Within DFT (LDA), the (10-10) surface of Ti3Mo3Ge2Si [P-62m] (6.0 Å film) is found to have a density of states N(E) averaged over approximately EF ± 0.2 eV of 0.999 states/eV per atom. A (110) surface slab of Ta8Rh (roughly 14 Å in thickness, outermost Ta sites occupied by Nb) was studied in DFT-PBEsol, where its average nearest-neighbor distance ⟨dNN⟩ equals 2.765 Å, its distance between the outermost atomic planes equals 11.26 Å and its nearest-neighbor distance between a substituted site and the rest of the film equals 2.721 Å. Ni3Cu5In4 [P-3m1, No. 164] was studied in r²SCAN+rVV10, where its density of states N(E) averaged over approximately EF ± 0.4 eV equals 0.401 states/eV per atom. The (001) surface of Pt2Cu [Pnma] (16.2 Å film) was studied in DFT-PBEsol, where its work function Φ equals 5.12 eV. N substituting for Se (site 1 of 6) in MgCd2Se3 [P1] (1 in 12) was studied in DFT-PBEsol, where its substitution energy E_sub equals 3.18 eV. Within DFT-PBEsol, Zn substituting for Ag (site 3 of 4) in Ag2TeS [P1] (1 in 16) is found to have a calculated highest occupied to lowest unoccupied eigenvalue gap of 0.000 eV. Within MS-PBEl, CePdAl3 [I4mm, No. 107] (remark: doubtful: it includes the strain energy of another functional's geometry) is found to have a ΔHf of -0.68 eV per atom. GaAl2As3 [Pm, No. 6] was studied in DFT-HSE06 (remark: doubtful: it includes the strain energy of another functional's geometry), where its ΔHf equals -0.58 eV per atom. UPdSb2 [P4/nmm, No. 129] was studied in SOGGA11, where its density of states N(E) averaged over approximately EF ± 0.4 eV equals 1.707 states/eV per atom and its largest local spin magnetic moment μ_spin equals 1.725 μB. Within DFT-r2SCAN, Ga4NAs3 [Amm2, No. 38] is found to have a density of states N(E) averaged over approximately EF ± 0.4 eV of 0.113 states/eV per atom. Mg4CdZnSe6 [P2/m, No. 10] was studied in DFT-PBEsol, where its calculated largest energy gap near the Fermi level equals 0.626 eV and its calculated highest occupied to lowest unoccupied eigenvalue gap equals 0.626 eV. Within DFT-HSE06, V_{Fr}× in FrAgS [Cmcm, No. 63] (24-atom supercell, elemental reference states) (remark: doubtful: it includes the strain energy of another functional's geometry) is found to have a formation enthalpy of 3.10 eV. Within DFT-PBEsol, a (010) slab of Y2ZnSn [P2_1/m, No. 11] (film thickness 4.2 Å) is found to have a surface energy of 1.22 J m-2. The (11-20) surface of ZrAgAl [P-6m2] (4.5 Å film) was studied in DFT-HSE06, where its calculated energy band gap equals 0.00 eV. Within r²SCAN-L, Rh6TiAl [Pmm2, No. 25] is found to have a density of states N(E) averaged over approximately EF ± 0.4 eV of 0.998 states/eV per atom. TiCu2Ge [P4/mmm, No. 123] was studied in r²SCAN+D3(BJ)-ATM+SOC, where its density of states N(E) averaged over approximately EF ± 0.4 eV equals 0.547 states/eV per atom. Sn2Ge11Si3 [Pm, No. 6] was studied in DFT-PBEsol, where its calculated highest occupied to lowest unoccupied eigenvalue gap equals 0.000 eV. Within SevenNet-0 (machine-learned potential), V_{N}× (site 6 of 6) in Cr3NbTi2N6 [P3m1, No. 156] (48-atom supercell, elemental reference states) is found to have a formation enthalpy of 1.06 eV. Mn_{V} in MgVO3 [Cmcm, No. 63] (1 out of 8) was studied in r²SCAN+rVV10, where its net magnetic moment of the simulation cell (spin only) equals 10 μB and its largest local spin magnetic moment μ_spin equals 3.116 μB. NbAs2 [C2/m, No. 12] was studied in DFT-r2SCAN, where its lattice constant a equals 9.373 Å, its b-axis lattice constant equals 3.420 Å and its c-axis length equals 7.846 Å. Measurements on it find a = 9.354, b = 3.381, c = 7.799 Å (on the paper's own axes). A nanosheet of AuCoF6 [P-1, No. 2] (2 monolayers) was studied in rVV10, where its net magnetization equals 0.50 μB/atom. V_{Y}× (14-fold site) in Y6NiSn2 [P-62m, No. 189] (27-atom supercell, elemental reference states) was studied in PET-OMat-S (machine-learned potential), where its formation enthalpy equals 1.70 eV. Within r²SCAN+SOC, Ag_{Sn}× in Ag5In2Sn [Pmmm, No. 47] (32-atom supercell, elemental reference states) (remark: doubtful: it includes the strain energy of another functional's geometry) is found to have a formation enthalpy of -0.40 eV. Within PET-OMat-S (machine-learned potential), a neutral Ir-on-Ga antisite in FeIrGa [P-62m] (27-atom cell, from the pure elements) is found to have a formation enthalpy of 0.77 eV.